DFT results

| Formula | Symmetry | Case | Method | Remark | Result | measured |
|---|---|---|---|---|---|---|
| rutile tungsten dioxide | P4<sub>2</sub>/mnm, no. 136 | - | r2SCAN | - | mean density of states in a window of roughly ±0.2 eV centred on E<sub>F</sub> 0.297 states/eV per atom; G<sub>Hill</sub> 160.0 GPa; Hill-averaged Young's modulus 410.6 GPa; c<sub>11</sub> 463.6 GPa; c<sub>12</sub> 347.5 GPa; c<sub>13</sub> 173.8 GPa | - |
| ordered Ga<sub>0.25</sub>Al<sub>0.75</sub>S | I-42m, no. 121 | - | PBEsol | - | mass density 2.946 g/cm³; mean nearest-neighbour distance 2.428 Å; a-axis lattice constant 7.364 Å; c lattice constant 5.798 Å; ⟨d<sub>NN</sub>⟩ (S site, 2-fold coordination) 2.279 Å | - |
| ordered CsSnCl<sub>1.5</sub>Br<sub>1.5</sub> | P-4m2, no. 115 | - | PET-OMat-S (machine-learned potential) | - | formation enthalpy -1.5 eV atom⁻¹ | - |
| Fe<sub>2</sub>NO<sub>5</sub> | I4<sub>1</sub>/amd, no. 141 | - | PBEsol | - | volume 10 A^3/atom | - |
| rubidium molybdate (Rb<sub>2</sub>MoO<sub>4</sub>) | C2/m, no. 12 | +1.5% uniaxial strain along [100] | PBE | doubtful: it includes the strain energy of another functional's geometry | E<sub>strain</sub> -0.973 meV per atom | - |
| aluminum gallium oxide (AlGaO<sub>3</sub>) | R3c, no. 161 | +1% uniaxial strain along [0001], other dimensions held | PBEsol | - | average electron effective mass 0.33 m_e | - |
| GaB<sub>2</sub>N<sub>2</sub>P | Cm, no. 8 | - | LDA | - | calculated electronic band gap 1.0 eV | - |
| lutetium tantalate (LuTaO<sub>4</sub>) | P2<sub>1</sub>/c, no. 14 | - | r2SCAN+rVV10 | doubtful | average electron effective mass 1.62 m_e | - |
| nickel germanide (NiGe) | F-43m, no. 216 | - | SCAN | - | mean density of states in a window of roughly ±0.2 eV centred on E<sub>F</sub> 0.521 states/eV per atom; avg. Fermi velocity v<sub>F</sub> 7.951 10⁵ m/s | - |
| Si3As4 | P-43m | - | r2SCAN+SOC | - | volume 22 A^3/atom | - |
| chromium aluminum carbide MAX phase | P6<sub>3</sub>/mmc, no. 194 | - | PET-OMat-S (machine-learned potential) | - | formation enthalpy -0.2 eV atom⁻¹ | - |
| In2SeS | R3m | - | PBEsol+D3(BJ) | - | lowest zone-center optical phonon frequency (negative if imaginary) 43.35 cm⁻¹ | - |
| antimony trioxide (Sb<sub>2</sub>O<sub>3</sub>) | Fdd2, no. 43 | - | GLLB-SC | doubtful | average electron effective mass 1.26 m_e | - |
| PdPtGeSi | P2<sub>1</sub>/m, no. 11 | -0.5% biaxial strain in the (001) plane | PET-OMat-S (machine-learned potential) | - | E<sub>strain</sub> 0.496 meV per atom; mean in-plane normal stress in the tension-positive convention -0.948 GPa | - |
| ordered Sn<sub>0.5</sub>Ge<sub>0.5</sub>Se<sub>0.5</sub>Te<sub>0.5</sub> | Pm, no. 6 | at 1.5 GPa | rev-vdW-DF2 | - | volume 27 A^3/atom | - |
| LaCuPb intermetallic | P6<sub>3</sub>/mmc, no. 194 | - | WC | doubtful | mean density of states in a window of roughly ±0.2 eV centred on E<sub>F</sub> 0.283 states/eV per atom | - |
| PbYAsI<sub>2</sub> | P-6m2, no. 187 | - | rVV10 | - | calculated direct band gap 0.643 eV | - |
| ordered Ga<sub>0.2</sub>Al<sub>0.8</sub>P<sub>0.4</sub>Sb<sub>0.6</sub> | R3m, no. 160 | - | SCAN | - | calculated electronic band gap 0.5 eV | - |
| LiLu<sub>2</sub>Pt intermetallic | Fm-3m, no. 225 | on the lattice of LiSc2Pt | r2SCAN | - | mean density of states in a window of roughly ±0.2 eV centred on E<sub>F</sub> 0.562 states/eV per atom; avg. Fermi velocity v<sub>F</sub> 3.323 10⁵ m/s | - |
| indium monotelluride (InTe) | P-6m2, no. 187 | - | LDA | - | volume 33 A^3/atom | InTe (Fm-3m): volume 29.22 Å³/atom (diffraction) |
| barium copper chromium fluoride (Ba<sub>2</sub>CuCrF<sub>8</sub>) | Fmmm, no. 69 | - | PBE | - | a-axis lattice constant 8.640 Å; b 8.653 Å; c lattice constant 11.19 Å; mass density 4.307 g/cm³; mean nearest-neighbour distance 2.075 Å; minimum distance from F to its nearest neighbors 1.937 Å | - |
| magnesium indium hafnium oxide (MgIn<sub>2</sub>HfO<sub>6</sub>) | P-3m1, no. 164 | +0.75% uniaxial strain along [11-20] | r2SCAN | - | E<sub>strain</sub> 0.276 meV per atom; stress along the uniaxial loading direction (positive for tension) 0.942 GPa | - |
| lithium gallate (LiGaO<sub>2</sub>) | P4/mmm, no. 123 | -1.6% uniaxial strain along [001] | LDA | doubtful | m<sub>h</sub>* (harmonic average over directions) 1.133 m_e | - |
| indium telluride (InTe<sub>3</sub>) | R3m, no. 160 | - | MS2 | - | mean density of states in a window of roughly ±0.2 eV centred on E<sub>F</sub> 0.610 states/eV per atom; avg. Fermi velocity v<sub>F</sub> 5.670 10⁵ m/s | - |